Computed values

Calculations on the (101) surface of MgZr2Au3 (P4/mmm) (11.9 Å film) with r²SCAN yield an avg. NN distance r_NN of 2.830 Å, a z_max − z_min of the slab's atomic positions of 11.10 Å and a shortest nearest-neighbor distance of 2.765 Å.
Calculations on the (100) surface of PdAu2In (I-4m2) (8.2 Å film) with r²SCAN yield a DOS within ~0.2 eV of E_F of 0.379 states/eV per atom.
With HISS, we obtain for a neutral Al-on-Ti antisite (14-fold site) in Al2Ti6P (P-62m) (54-atom cell) a DOS within ~0.4 eV of E_F of 0.500 states/eV per atom.
Calculations on a neutral Pd vacancy (site 2 of 5) in NbPd14Au (P4/mmm) (32-atom cell, from the pure elements) with SevenNet-l3i5 (machine-learned potential) yield an E_form of 0.6 eV.
With PBEsol+D3(BJ), we obtain for the neutral Hg vacancy (site 1 of 2) in HgCd2Te3 (P3m1) (36-atom cell, from the pure elements) (remark: doubtful: it includes the strain energy of another functional's geometry) an E_form of 2.2 eV.
Calculations on Pb3STe2 (C2/m) with MACE-MPA-0 (machine-learned potential) yield a bulk modulus B_0 of 41 GPa.
With PBEsol+SOC, we obtain for Rh3Cr (Pm-3m) a DOS within ~0.2 eV of E_F of 0.986 states/eV per atom, a largest local spin magnetic moment μ_spin of 1.820 μB and a magnitude of the largest atomic orbital magnetic moment of 0.023 μB.
With HSE, we obtain for an Al dopant on an In site in InZr2N MAX phase (1 in 8) a substitution energy of 0.1 eV.
Calculations on GaZn3La4 (R-3m) with rVV10 yield a DOS within ~0.4 eV of E_F of 0.956 states/eV per atom.
With WC, we obtain for Ge substituting for C (site 2 of 4) in Ta4Nb3C7 (R-3m) (14.3% Ge) a DOS within ~0.4 eV of E_F of 0.415 states/eV per atom.
With SevenNet-l3i5+D3(BJ) (machine-learned potential), we obtain for the neutral Ag vacancy (site 2 of 2) in HfAg2RbCsSe4 (P2) (36-atom cell, from the pure elements) an E_form of 0.7 eV.
Calculations on TiSn3SAsSe6 (Cm) (close pair) with DFT-LDA (remark: doubtful: it includes the strain energy of another functional's geometry) yield a defect pairing energy (negative when pairing is favourable) of -0.483 eV.
Calculations on a Zn dopant on a Ga site (site 3 of 3) in Al3Ga3P4As2 (Cm) (1 in 9) with GGA-PBEsol yield a substitution energy of 0.9 eV.
With r²SCAN, we obtain for ZnPt4Co (P4/mmm) a DOS within ~0.2 eV of E_F of 0.567 states/eV per atom, a spin polarization near E_F of -36.83 % and a largest local spin magnetic moment μ_spin of 2.184 μB.
Calculations on the (110) face of B20 AlPd (6.9 Å film) with MEAM (force field) yield a surface formation energy of 1.5 J m⁻².
Calculations on NiPtSr2O6 (R-3) with GGA-PBEsol yield a DOS within ~0.4 eV of E_F of 0.657 states/eV per atom.
Calculations on Cs substituting for Rb in RbNaMg2P2 (P4mm) (1 in 8) with HSE (remark: doubtful: it includes the strain energy of another functional's geometry) yield a substitution energy of 0.1 eV.
With r²SCAN, we obtain for an In dopant on a Nb site in Nb2C (P-3m1) (1 in 18) a DOS within ~0.4 eV of E_F of 0.401 states/eV per atom.
With HSE, we obtain for Al2Ga3N2Sb3 (Cm) (remark: doubtful: it includes the strain energy of another functional's geometry) an enthalpy of formation of -0.2 eV/atom.
Calculations on the (101) face of Ga3Nb4Ta (I4/mcm) (4.5 Å film) with HSE yield a theoretical electronic band gap of 0.0 eV.
Calculations on the neutral Ge vacancy in RuPdSrGe2 (I-4m2) (25-atom cell) with r²SCAN yield a DOS within ~0.4 eV of E_F of 0.441 states/eV per atom.
With r2SCAN+D3(BJ), we obtain for CuMgCa (P4/nmm) a volume of 22 Å³ per atom.
Calculations on the (010) face of laurionite-type HPbOI (10.4 Å film) with HSE yield a valence band maximum below the vacuum level of 5.9 eV.
Calculations on the (010) face of ZrRb2Cl4Br2 (C2/m) (10.9 Å film) with DFT-LDA yield a theoretical minimum direct band gap of 3.162 eV. In the lab, bulk ZrRb2Cl4Br2 (alloy, Fm-3m) shows an optical gap of 3.78 eV (optical band gap).